Simulation summary

In the lab, unstrained LaFeO3 (orthorhombic perovskite, Pnma) shows an ordered moment of 4.6 μB (for Fe). Within AM05, LaFeO3 (space group Pm-3m) (on the lattice of LaAlO3) is found to have a D(E) averaged from about 0.2 eV below to about 0.2 eV above EF of 0.483 states/eV per atom, a spin polarization P close to the Fermi level of -65.44 % and a largest on-site spin moment of 2.284 μ_B.

In experiments on unstrained CSeZr2 (211 MAX phase, hexagonal, P63/mmc), the band gap is 0 eV (metallic, no gap). CSeZr2 (space group P63/mmc) (lattice fixed to that of Zr2CS) was studied in LDA (VWN), where its calculated E_gap equals 0.00 eV.

cubic PZr was studied in PBEsol, where its D(E) averaged from about 0.2 eV below to about 0.2 eV above EF equals 0.448 states/eV per atom and its ⟨vF⟩ equals 8.005 10⁵ m/s.

Within PBEsol, AsP3Sn2Zn2 (space group C2) is found to have a conduction-band effective mass of 0.05 mₑ.

As2Se3V3 (space group P-62m) (+1.5% shear deformation between [0001] and [1-100]) was studied in PBEsol (remark: not the ground state), where its average nearest-neighbour interatomic distance equals 2.477 Å, its distance from vanadium to the closest atom in its first coordination shell equals 2.415 Å and its maximum first-shell bond length around vanadium equals 2.699 Å.

Within HSE06@PBE, Ga5Al3N8 (space group P3m1) is found to have a calculated minimum direct band gap of 3.741 eV.

Within GFN1-xTB (tight binding), willemite-II N4Si3 (ε_biax = +3% in the (001) plane, all other strains zero) is found to have a strain energy of 26.59 meV atom⁻¹ and an average in-plane normal stress (+ tensile, − compressive) of 12.84 GPa.

Within r²SCAN, InS (space group F-43m) is found to have a D(E) averaged from about 0.2 eV below to about 0.2 eV above EF of 0.572 states/eV per atom, a ⟨vF⟩ of 4.716 10⁵ m/s and a ΔE relative to Pnnm of 381.2 meV atom⁻¹.

Na6S5O (space group P31m) (+3.6% biaxial strain in the (0001) plane) was studied in PBEsol, where its conduction-band effective mass equals 0.34 mₑ.

In experiments on O3Y2 (Ia-3), the volume is 14.81 Å³/atom (diffraction). Within PBEsol, C-type O3Y2 is found to have a V/N of 14.6 Å³ per atom.

Within PBE+D3(BJ), AlB5N5P (space group Cm) is found to have a calculated E_gap of 0.00 eV.

Ti7V (space group P-6m2) was studied in PBEsol, where its formation energy per atom equals 0.06 eV/atom.

Within SevenNet-l3i5 (machine-learned potential), PtIrSi2 (space group P21/m) is found to have a compression modulus of 178 GPa.

Within r²SCAN, Sr2Mn2O5 (space group Pbam) (no spin) (remark: doubtful: it includes the strain energy of another functional's geometry) is found to have an energy relative to the FM-initialized state of 2345 meV per Mn atom.

CdO6Sn5 (space group Pm) (2.5 GPa) was studied in PBE+D3, where its D(E) averaged from about 0.4 eV below to about 0.4 eV above EF equals 0.076 states/eV per atom.

Mg3O5Zn2 (space group R-3m) (-3% strain along [1-100], no Poisson relaxation) was studied in PBEsol, where its strain energy equals 8.780 meV atom⁻¹ and its tension-positive uniaxial stress equals -10.13 GPa.

Within PBE, WTiO4 (space group Cmmm) is found to have a formation energy per atom of -2.42 eV/atom.

CaNi2Si2 (space group I4/mmm) was studied in PBE, where its c-axis resistivity–mean free path product equals 11.28 10⁻¹⁶ Ω m².

Ba2ZrPbO6 (space group P4/mmm) was studied in PBE, where its formation energy per atom equals -2.49 eV/atom.

Within r²SCAN, L21 MnNi2Si is found to have a D(E) averaged from about 0.2 eV below to about 0.2 eV above EF of 0.518 states/eV per atom, a ⟨vF⟩ of 5.165 10⁵ m/s, a spin polarization P close to the Fermi level of -24.76 % and a largest on-site spin moment of 3.686 μ_B.

N3VW2 (space group R32) (+1.2% equibiaxial strain in (0001)) was studied in LDA, where its lattice parameter a equals 4.919 Å, its lattice constant c equals 16.47 Å, its density ρ equals 13.30 g/cm³, its average nearest-neighbour interatomic distance equals 2.118 Å, its distance from vanadium to the closest atom in its first coordination shell equals 2.109 Å and its maximum first-shell bond length around vanadium equals 2.122 Å.

Within SevenNet-0 (machine-learned potential), TaCrCN (space group Pmm2) is found to have a V/N of 9.9 Å³ per atom.

Within PET-OMAD-S (machine-learned potential), CuGaIn4S8 (space group F-43m) (+1% equibiaxial strain in (111)) is found to have a V/N of 21.1 Å³ per atom.

Within revTPSS, Ni3Pd3Sb2 (space group I-4m2) (remark: doubtful) is found to have a D(E) averaged from about 0.2 eV below to about 0.2 eV above EF of 0.522 states/eV per atom.

BiCu6In (space group Pmm2) (+1.2% equibiaxial strain in (001)) was studied in PBE, where its maximum first-shell bond length around indium equals 2.936 Å and its strain perpendicular to the (001) plane equals -1.633 %.

Na2Se (space group P63/mmc) (at 0.5 GPa) was studied in HSE06@PBE, where its calculated minimum direct band gap equals 1.964 eV.

A 2D slab of Bi2Te3 (in-plane strain: +2%, biaxial) was studied in SevenNet-l3i5 (machine-learned potential), where its lowest zone-center optical phonon frequency (negative if imaginary) equals 28.81 1/cm.

hexagonal BN (+2% strain along [11-20], no Poisson relaxation) was studied in r²SCAN, where its conduction-band effective mass equals 0.55 mₑ.

Al4As3N (space group Cmmm) was studied in GFN1-xTB (tight binding), where its V/N equals 15.0 Å³ per atom.

forsterite (Mg2O4Si) (2.5 GPa) was studied in r²SCAN, where its maximum first-shell bond length around magnesium equals 2.185 Å and its volumetric strain equals -1.795 %.

As measured, unstrained WSe2 (layer-type, P63/mmc) has a band gap of 1.2 eV. 2H-WSe2 (space group P63/mmc) (+1.2% biaxial strain in the (0001) plane) was studied in PBE+D3(BJ), where its calculated E_gap equals 0.85 eV.

Within PBEsol, ZrSi2N4 (space group R3m) is found to have a density ρ of 4.654 g/cm³, an average nearest-neighbour interatomic distance of 1.858 Å, a lattice parameter a of 5.724 Å, a lattice constant c of 15.35 Å and a mean first-shell distance ⟨R⟩ for the Zr site of 2.110 Å.